DFT results

formula; symmetry; case; theory; V/N [A^3/atom]; measured
Lu2GaAl2N5 (lutetium gallium aluminum nitride); I-4m2; -; PET-OMAD-S+D3(BJ) (machine-learned potential); 12.5; -
ScMoV4; F-43m; -; WC; 14.9; -
Sr2OTe; P4/nmm; -; r²SCAN+D4; 27.0; -
InGa2P2Sb; Imm2; -; HSE06; 24.7; -
AsH; Cm; -; HSE06+D3(BJ); 15.0; -
CdHg3Sn4Se4; P3m1; -; PBEsol; 25.8; -
Rb2BaPtO4 (rubidium barium platinum oxide); I-4m2; -; PBEsol; 18.1; -
Mn2CSb; P6_3/mmc; -; PBEsol; 12.7; -
SnGe6Pb; R3m; -; GFN1-xTB (tight binding); 27.3; -
VGaO3 (vanadium gallium oxide); R-3; -; r2SCAN; 9.9; -
Mg4HgSTe4; R3m; -; Hartree-Fock; 33.5; -
body-centered tetragonal Ga; -; -; PET-OMAD-S (machine-learned potential); 17.7; Ga (Cmcm): volume = 18.63 Å³/atom (220 K, diffraction)
Nb2Mn3Si (niobium manganese silicide); R-3m; -; OFR2; 13.1; -
intermetallic La2AgAu; R-3m; -; PBEsol; 29.1; -
TiSnO (titanium tin oxide); P3m1; -; rVV10; 19.2; -
HfGe3S2Se6; Pm; -; LDA; 21.7; -
Mg2Zn2SSe3; P3m1; -; r2SCAN; 23.6; -
Cs2LiAlCl6 (cesium lithium aluminum chloride); Fm-3m; -; LDA; 23.3; -
AuGaSe2 (gold gallium selenide); P4_2/m; +1% equibiaxial strain in (110); PBEsol; 29.5; -
In4GaSb5 (indium gallium antimonide); Imm2; -; PET-OMAD-S (machine-learned potential); 33.3; -
Ag2GaBSSe3; P1; -; PBEsol+D3(BJ); 19.8; -
Ga3Al4P7 (gallium aluminum phosphide); I-4m2; -; GFN1-xTB (tight binding); 21.8; -
MgCd2HgS4 (magnesium cadmium mercury sulfide); Amm2; -; PET-OMat-S+D3(BJ) (machine-learned potential); 24.6; -
V4GaSnC2 (vanadium gallium tin carbide); P-6m2; -; r²SCAN-L; 12.6; -
SrInAgSe3 (strontium indium silver selenide); Cmcm; -; r²SCAN+D3(BJ); 24.4; -
W2Ti2Si3Ge; Pm; -; PBEsol; 14.8; -
rock-salt SnTe; Fm-3m; +1% biaxial strain in the (111) plane; PBEsol; 31.1; unstrained SnTe (Fm-3m): volume = 31.45 Å³/atom (diffraction)
LaPtBr (lanthanum platinum bromide); P-3m1; -; vdW-DF3-opt1; 29.0; -
beta-Si3N4; -; uniaxial strain ε = -2.25% along [11-20]; PBEsol; 10.4; unstrained Si3N4 (P63/m): volume = 10.42 Å³/atom (diffraction)
SiC; Pnnm; at 9 GPa; PET-OMAD-S (machine-learned potential); 10.3; SiC (51-layer polytype, R3m) at ambient pressure: volume = 10.34 Å³/atom (diffraction)
Al2InGa2As5 (aluminum indium gallium arsenide); Cm; +1.2% equibiaxial strain in (010); HSE06; 24.4; -
SiSTe; P2_1/c; -; BEEF-vdW; 32.9; -